Computed values

According to r2SCAN, Hg6S2SeTe3 (space group C2/m) (on the lattice of Pb6S2SeTe3) has a density of states within about 0.4 eV of the Fermi energy of 0.514 states/eV per atom.
At the LDA level, Nb2 Re1 Se8 W1 (space group Pmm2, #25) shows a density of states within about 0.4 eV of the Fermi energy of 0.504 states/eV per atom and a highest spin magnetic moment among all atomic sites of 0.000 Bohr magnetons.
At the PBEsol level, Ca2 Cl1 Fe1 O3 (space group P4/nmm, #129) (+2% biaxial strain in the (001) plane) shows a density of states within about 0.4 eV of the Fermi energy of 0.383 states/eV per atom, a spin polarization near the Fermi level of -68.35 %, a highest spin magnetic moment among all atomic sites of 3.430 Bohr magnetons, a strain energy of 6.272 meV/atom and a ⟨σ<sub>∥</sub>⟩ (tension positive) of 3.935 GPa. Experiment gives Ca2 Cl1 Fe1 O3 (P4/nmm) an ordered moment of 3.89 μB (for Fe, at 4 K, by neutron diffraction, on a powder).
At the rVV10 level, Mo1 Nb1 Se8 Ti2 (space group Cm, #8) (+0.5% biaxial strain in the (100) plane) shows a density of states within about 0.4 eV of the Fermi energy of 0.609 states/eV per atom, a spin polarization near the Fermi level of 10.17 %, a highest spin magnetic moment among all atomic sites of 0.429 Bohr magnetons, a strain energy of 0.484 meV/atom and a ⟨σ<sub>∥</sub>⟩ (tension positive) of 0.740 GPa.
At the AM05 level, C3 N4 Ti5 Zr2 (space group R3m, #160) (+2.4% biaxial strain in the (0001) plane, other dimensions held) shows a density of states within about 0.4 eV of the Fermi energy of 0.339 states/eV per atom.
According to LDA, Pt1 Se8 Ti1 Zr2 (space group P2/m, #10) (at 4 GPa) has a density of states within about 0.4 eV of the Fermi energy of 0.277 states/eV per atom.
According to LDA, Nb1 S4 Se4 W3 (space group P-6m2, #187) has a density of states within about 0.4 eV of the Fermi energy of 0.228 states/eV per atom.
According to HSE06, Al1 Au6 Ba2 Tl5 (space group Pm, #6) has a density of states within about 0.4 eV of the Fermi energy of 0.333 states/eV per atom.
According to rSCAN, WMoSi4C6 (space group P3m1) has a density of states within about 0.4 eV of the Fermi energy of 0.294 states/eV per atom.
At the r2SCAN level, C1 Hf1 N2 Ti3 (space group P1, #1) (-2.4% uniaxial strain along [100]) shows a density of states within about 0.4 eV of the Fermi energy of 0.325 states/eV per atom, a strain energy of 7.185 meV/atom and a uniaxial stress (+ tensile, − compressive) of -8.399 GPa.
At the SG4 level, Au1 Pd5 Sn3 (space group P6<sub>3</sub>/mcm, #193) (at 2.5 GPa) shows a density of states within about 0.4 eV of the Fermi energy of 0.341 states/eV per atom.
According to LDA, Ca1 O3 Ta1 (space group I4/mcm, #140) has a density of states within about 0.4 eV of the Fermi energy of 0.296 states/eV per atom.
At the r2SCAN+D3(BJ) level, C<sub>12</sub>H<sub>12</sub>Br<sub>4</sub>CuN<sub>2</sub> (space group P-1, #2) (+1.6% biaxial strain in the (100) plane) (remark: doubtful: a missing or small moment may come from starting with too little spin, or none) shows a density of states within about 0.4 eV of the Fermi energy of 0.086 states/eV per atom.
According to PBEsol, Ta5Ga3 (space group I4/mcm) has a density of states within about 0.4 eV of the Fermi energy of 0.594 states/eV per atom.
At the HSE06 level, In7 Pb5 (space group Pmm2, #25) (+2.25% biaxial strain in the (001) plane, other dimensions held) shows a density of states within about 0.4 eV of the Fermi energy of 0.436 states/eV per atom and a ⟨σ<sub>∥</sub>⟩ (tension positive) of 1.776 GPa.
According to r2SCAN+rVV10, Nb1 Se8 Ta2 W1 (space group Pmm2, #25) (+3% biaxial strain in the (010) plane) has a density of states within about 0.4 eV of the Fermi energy of 0.547 states/eV per atom, a strain energy of 25.35 meV/atom and a ⟨σ<sub>∥</sub>⟩ (tension positive) of 5.950 GPa.